DFT results

Calculations on lithium nitride (Li3N) in No. 191 (-0.5% biaxial strain in the (0001) plane) with GW (G₀W₀@PBEsol) yield a theoretical smallest direct gap of 2.104 eV. With GW (G₀W₀@PBE), we obtain for ordered MoSe1.5Te0.5 in No. 156 (+1% biaxial strain in the (0001) plane, other dimensions held) a theoretical smallest direct gap of 1.377 eV. Experimentally, MoSe1.5Te0.5 (alloy, P63/mmc) has an optical gap of 1.42 eV (1 layer, photoluminescence peak).